Simulation summary

| Crystal | Symmetry | experiment | Functional | Remark | Magnetic moment per atom [Bohr magnetons per atom] |
|---|---|---|---|---|---|
| UTeSe | P4/nmm | UTeSe (Pnma): saturation moment per atom 0.54 μB (magnetisation) | PBE | - | 0.97 |
| TlLaSe2 | R-3m | - | HSEsol | - | 0.00 |
| orthorhombic Mg$_{5}$N$_{2}$S$_{2}$ | Ima2, no. 46 | - | r²SCAN | - | 0.00 |
| tetragonal RaCuSi$_{2}$O$_{6}$ | P4/mmm, no. 123 | - | r²SCAN+rVV10 | - | 0.00 |
| orthorhombic Ba$_{2}$Fe$_{2}$O$_{5}$ | Cmcm, no. 63 | - | r²SCAN+U | - | 0.00 |
| tetragonal SrZnAl$_{2}$Ge | I4mm, no. 107 | - | r²SCAN | - | 0.00 |
| triclinic LiAlSi$_{2}$O$_{6}$ | P1, no. 1 | - | r²SCAN | - | 0.00 |
| Ta3Ni6C2 | I4/mmm | - | r²SCAN | - | 0.00 |
| monoclinic Cr$_{2}$VSe$_{4}$ | P2/m, no. 10 | - | r²SCAN | the magnetic order is undecided | 0.00 |
| rhombohedral NaCr$_{2}$O$_{3}$ | R$\bar{3}$m, no. 166 | - | r²SCAN | - | 0.00 |
| CePtSi | P-6m2 | - | r²SCAN | the magnetic order is undecided | 0.25 |
| Cs2(O2)(OH)·H2O | P1 | - | r²SCAN | the magnetic order is undecided | 0.11 |
| hexagonal ordered VSe$_{0.25}$S$_{1.75}$ | P6$_{3}$mc, no. 186 | - | r²SCAN+rVV10 | - | 0.00 |
| trigonal SnI$_{2}$ | P$\bar{3}$m1, no. 164 | - | r²SCAN+rVV10 | - | 0.00 |
| dolomite-type BaTi(BO$_{3}$)$_{2}$ | - | - | PBE | - | 0.00 |
| monoclinic CaScO$_{2}$Cl | C2/m, no. 12 | - | HSE06 | - | 0.00 |
| ε-FeSi | P2$_{1}$3, no. 198 | FeSi (phase not stated): saturation moment per atom 0.1 μB (5 K, disordered alloy, per Fe atom, magnetisation measurements) | PBE | - | 0.00 |
| grumiplucite (Bi2HgS4) | C2/m | - | r²SCAN | - | 0.00 |
| monoclinic K$_{4}$MnPtS$_{4}$ | C2/c, no. 15 | - | r²SCAN | - | 0.00 |
| triclinic LiCuMnTeO$_{6}$ | P1, no. 1 | - | r²SCAN+U | - | 0.30 |
| tetragonal CsAcNb$_{2}$O$_{7}$ | P4/mmm, no. 123 | - | HSE06 | - | 0.00 |
| cubic TlAg$_{3}$O$_{3}$ | I4$_{1}$32, no. 214 | - | r²SCAN | - | 0.00 |
| tetragonal TaVO$_{4}$ | I4$_{1}$md, no. 109 | - | PBE | - | 0.33 |
| trigonal LiYTe$_{2}$ | P$\bar{3}$m1, no. 164 | - | r²SCAN | - | 0.00 |
| monoclinic LiGaSnF$_{6}$ | Cm, no. 8 | - | r²SCAN | - | 0.00 |
| hexagonal Mn$_{3}$Ru$_{3}$SiAs$_{2}$ | P$\bar{6}$2m, no. 189 | - | r²SCAN | - | 1.46 |
| monoclinic Na$_{3}$Fe$_{2}$S$_{4}$ | Cm, no. 8 | - | r²SCAN+rVV10 | - | 0.00 |
| rhombohedral RbPN$_{2}$ | R$\bar{3}$m, no. 166 | - | PBE | - | 0.00 |
| monoclinic CoAlO$_{2}$(OH)$_{2}$ | P2$_{1}$/m, no. 11 | - | r²SCAN+rVV10 | - | 0.00 |
| Pd2AuBi | Fm-3m | - | r²SCAN | - | 0.00 |
| cubic Rb$_{3}$AgO | Pm$\bar{3}$m, no. 221 | - | r²SCAN | - | 0.00 |
| orthorhombic CsFeSnSe$_{3}$ | Fmmm, no. 69 | - | r²SCAN+rVV10 | - | 0.00 |